GGA-PBEsol predicts that YPd3N2I2 (Cc) has a mean atomic volume of 21.8 Å3/atom.

LDA gives S<sub>4</sub>SnV (C2/m) (+2.4% axial strain along [001] at fixed cross-section) a magnetization M of 0.00 μ_B/atom.

GGA-PBE gives CoNiO<sub>2</sub> (R-3m) a mean atomic volume of 9.3 Å3/atom.

PET-OMat-S (machine-learned potential) predicts that BiGd (Fm-3m) (+1.6% equibiaxial strain in (111)) has a mean atomic volume of 33.5 Å3/atom.

HSE predicts that InAl2P2N (P3m1) has a theoretical energy band gap of 0.00 eV.

GW (G₀W₀@PBE) predicts that anatase HfO<sub>2</sub> (I4<sub>1</sub>/amd) (-1% equibiaxial strain in (001)) has a theoretical energy band gap of 6.42 eV. In the lab, unstrained HfO2 (phase not stated) shows a band gap of 5.6 eV.

GGA-PBEsol gives ordered Ta<sub>0.5</sub>Nb<sub>0.5</sub>AsSb<sub>0.25</sub>P<sub>0.75</sub> (Cm) a unit-cell parameter a of 9.268 Å, a b lattice parameter of 3.350 Å, a lattice constant c of 13.65 Å, a density ρ of 8.391 g cm⁻³, a mean nearest-neighbour distance of 2.569 Å and a cell angle beta (conventional cell) of 97.50 deg.

r²SCAN predicts that LaScO3 (P3m1) (on the lattice of LaLuO3) has a mean nearest-neighbour distance of 2.262 Å and an avg. NN distance at the Sc site (4 neighbors) of 2.179 Å.

r2SCAN+rVV10 predicts that O<sub>2</sub>SnZn (P2<sub>1</sub>/m) has a direction-averaged hole mass m<sub>h</sub> (harmonic mean) of 1.334 m_e.

GGA-PBEsol gives a two-dimensional crystal of BiSbSe<sub>3</sub> a valence band maximum below the vacuum level of 5.62 eV.

GGA-PBE gives Fe<sub>2</sub>Ni (I4/mmm) a magnetization M of 1.89 μ_B/atom.

rev-vdW-DF2 gives BaC<sub>2</sub>F<sub>2</sub>O<sub>6</sub>Pb<sub>2</sub> (R-3m) (-0.75% equibiaxial strain in (10-10)) a strain perpendicular to the (10-10) plane of 0.598 %.

SCAN predicts that Li<sub>8</sub>O<sub>6</sub>V (R-3) ((0001) plane strained biaxially by +2%, remaining dimensions unchanged) (remark: doubtful) has a density of states within about 0.4 eV of the Fermi energy of 0.189 states/eV per atom and a spin polarization near the Fermi level of 100 %.

PET-OMat-S (machine-learned potential) gives HfN<sub>2</sub>W (P-3m1) an elastic stiffness coefficient c<sub>44</sub> of 214.3 GPa, a Poisson's ratio (Voigt–Reuss–Hill average) of 0.255, a polycrystalline longitudinal elastic wave velocity v<sub>l</sub> of 6.116 km s⁻¹, an aggregate shear-wave velocity V<sub>S</sub> of 3.507 km s⁻¹ and a Debye temperature from elastic constants of 521.6 K.

SevenNet-0+D3(BJ) (machine-learned potential) gives ordered In<sub>0.5</sub>Al<sub>1.5</sub>O<sub>3</sub> (R3) (+1.5% equibiaxial strain in (11-20)) an E<sub>strained</sub> − E<sub>unstrained</sub> of 4.649 meV per atom and a mean biaxial stress (tension positive) of 5.108 GPa.

GGA-PBEsol predicts that ordered Sn<sub>0.5</sub>Si<sub>0.5</sub>O<sub>2</sub> (C2) (fixed GeSiO<sub>4</sub> cell) has a mean nearest-neighbour distance of 1.754 Å and an avg. NN distance at the Sn site (4 neighbors) of 1.950 Å.

GGA-PBEsol predicts that a two-dimensional crystal of SSn (remark: doubtful) has a m<sub>e</sub>* of 0.15 m_e.

r²SCAN gives ordered Zr<sub>0.5</sub>Ti<sub>0.5</sub>CoBi (P-4m2) a theoretical energy band gap of 1.05 eV.

GGA-PBEsol gives SnTe<sub>2</sub>Zn (R-3m) a unit-cell parameter a of 4.198 Å, a lattice constant c of 20.82 Å, a density ρ of 6.888 g cm⁻³ and a mean nearest-neighbour distance of 2.929 Å.

GGA-PBEsol predicts that 4H-Ag (P6<sub>3</sub>/mmc) (-1.2% equibiaxial strain in (0001)) has a unit-cell parameter a of 2.837 Å, a lattice constant c of 9.430 Å, a density ρ of 10.90 g cm⁻³, a mean nearest-neighbour distance of 2.837 Å, a shortest Ag nearest-neighbour distance of 2.837 Å and a longest Ag bond length in the first coordination shell of 2.871 Å. Experiment gives unstrained Ag (P63/mmc) a = 2.886, c = 10 Å (diffraction). Experiment gives unstrained Ag (phase not stated) a density of 10.5 g/cm³ (293 K, cubic).

GGA-PBE predicts that C<sub>2</sub>SiTi (P3m1) (fixed HfSiC<sub>2</sub> cell) has a theoretical energy band gap of 0.98 eV.

GGA-PBE predicts that AgBrClNa (R3m) (+2% equibiaxial strain in (0001)) has a strain perpendicular to the (0001) plane of -2.275 %.

HSE06@PBE gives ordered In<sub>0.5</sub>Ga<sub>0.5</sub>S (P-6m2) a theoretical minimum direct band gap of 1.774 eV.

GGA-PBEsol gives ordered AlAs<sub>0.5</sub>Sb<sub>0.5</sub> (P-4m2) (-3% strain applied along the [100] axis) a direction-averaged hole mass m<sub>h</sub> (harmonic mean) of 0.185 m_e, an E<sub>strained</sub> − E<sub>unstrained</sub> of 7.027 meV per atom and a uniaxial stress (+ tensile, − compressive) of -2.875 GPa.